Computed values

At the GGA-PBE level, Ga3AlPAs3 (Amm2) (+1.6% uniaxial strain along [010], other dimensions held) shows a nearest-neighbor distance averaged over all atoms of 2.451 Å, a distance from aluminum to the closest atom in its first coordination shell of 2.464 Å and a d_max from Al to its first coordination shell of 2.474 Å.
According to GGA-PBEsol, Li2NaGa2 (I4/mmm) (on the lattice of Li2SrGa2) has a calculated energy band gap of 0.00 eV.
According to r²SCAN+rVV10, Pb3BrI5 (P3m1) has a hole effective mass (harmonic mean over directions) of 1.390 m_0, a shear modulus (VRH average) of 6.64 GPa, a Young's modulus (Voigt–Reuss–Hill average) of 17.30 GPa, a single-crystal elastic constant C11 of 26.55 GPa and a single-crystal elastic constant C12 of 10.98 GPa.
At the r²SCAN level, NbMoCSi (R3m) (-3.6% biaxial strain in the (11-20) plane) shows a lattice parameter along the a axis of 3.086 Å, a lattice parameter c of 18.58 Å, a ρ of 7.159 g/cm³, a nearest-neighbor distance averaged over all atoms of 2.208 Å, a distance from carbon to the closest atom in its first coordination shell of 2.069 Å and a d_max from C to its first coordination shell of 2.185 Å.
At the r²SCAN+rVV10 level, La2ScAl3O9 (P-3m1) (on the lattice of La2YAl3O9) shows a hole effective mass (harmonic mean over directions) of 0.823 m_0.
At the GGA-PBE level, La2Zn17 (R-3m) (+2.25% uniaxial strain along [1-100]) shows a ⟨ε_⊥⟩ of -0.471 %.
At the GGA-PBE level, sinoite (disilicon dinitride oxide) (+0.5% biaxial strain in the (001) plane) shows a d_max from Si to its first coordination shell of 1.747 Å and an out-of-plane strain ε_⊥ for the (001) orientation of -0.147 %.
According to EAM (force field), CoPd (Pm-3m) has an average volume per atom of 13.1 Å3/atom.
According to DFT-LDA, niobium phosphide (I41md) (remark: without LO-TO splitting) has an ω_max(Γ) of 395 cm^-1. Experimentally, it has a highest zone-centre phonon of 391 cm⁻¹ (single crystal, Raman at room temperature).
According to PBE+D3(BJ), SiSSe (P3m1) has a hole effective mass (harmonic mean over directions) of 0.539 m_0, a shear modulus (VRH average) of 31.73 GPa, a Young's modulus (Voigt–Reuss–Hill average) of 77.01 GPa, a single-crystal elastic constant C11 of 182.6 GPa and a single-crystal elastic constant C12 of 41.17 GPa.
According to GGA-PBEsol, Cd5SeTe4 (I4/mmm) (-1% uniaxial strain along [110]) has a lattice parameter along the a axis of 4.175 Å, a lattice parameter c of 29.88 Å, a ρ of 7.344 g/cm³, a nearest-neighbor distance averaged over all atoms of 2.895 Å, a distance from cadmium to the closest atom in its first coordination shell of 2.803 Å and a d_max from Cd to its first coordination shell of 3.111 Å.
According to GGA-PBE, MnCoPtPd (Pmm2) (-1% uniaxial strain along [100]) has a d_max from Mn to its first coordination shell of 2.785 Å and a ⟨ε_⊥⟩ of 0.266 %.